Within DFT (r2SCAN), GeSi5 [Imm2, No. 44] is found to have a volume of 20.5 Å³/atom.

MoSiC2 [P63mc] (+2% uniaxial strain along [0001]) was studied in DFT (r2SCAN), where its density of states within about 0.2 eV of the Fermi level equals 0.412 states/eV per atom.

Within DFT (PBEsol), InCrBr3 [P21/c] is found to have a calculated band gap of 0.21 eV.

Within GFN1-xTB (tight binding), SnSi4Ge5 [Imm2, No. 44] is found to have a volume of 23.9 Å³/atom.

VPt2Se4Te2 [C2/m, No. 12] ([010] axis strained uniaxially by +1.6%) was studied in PBE+D3(BJ), where its longest distance from Se to its first shell of neighbours equals 2.577 Å and its mean transverse strain equals -0.614 %.

Within DFT (PBEsol), PdIrSi [Amm2] is found to have a volume of 13.9 Å³/atom.

Within DFT (PBE), La2Y2Sc2O9 [P3m1, No. 156] is found to have a calculated band gap of 2.79 eV.

Pb2CGe [P3m1] was studied in MACE-MPA-0 (machine-learned potential), where its volume equals 25.0 Å³/atom.

Within DFT (PBEsol), BaSnPCl [R3m, No. 160] is found to have an energy of formation of -1.15 eV/atom.

Within SevenNet-0+D3(BJ) (machine-learned potential), BSbO4 [I-4, No. 82] is found to have an energy of formation of -1.68 eV/atom.

Within DFT (PBEsol), hexagonal WC (under biaxial strain of -1.5% in the (0001) plane) is found to have a lowest optical phonon at the zone centre (negative if imaginary) of 604.8 cm⁻¹.

Within DFT (PBE), ScAlN2 [R-3m, No. 166] (under biaxial strain of +1% in the (11-20) plane) (remark: doubtful) is found to have a mean electron mass of 0.38 m_e.

Within DFT (r2SCAN), a free-standing 2D crystal of Al2SeS is found to have an ionization energy of 6.32 eV.

Within DFT (PBE), FePtAuNi [Pmmm, No. 47] (under 4 GPa) is found to have a density of states within about 0.4 eV of the Fermi level of 0.967 states/eV per atom and a largest spin moment on one atom of 3.170 μB.

Within DFT (PBEsol), orthorhombic LiCuVO4 (-4.5% biaxial (010) strain at constant perpendicular cell length) is found to have a largest spin moment on one atom of 0.597 μB and an energy relative to the unstrained cell of 37.80 meV/atom. In experiments on unstrained LiCuVO4 (orthorhombically distorted inverse spinel, Imma), the ordered moment is 0.31 μB (single crystal, for Cu, elastic neutron diffraction).

Pb3Hf3N8 [Imm2, No. 44] was studied in DFT (PBE), where its bulk modulus equals 150 GPa.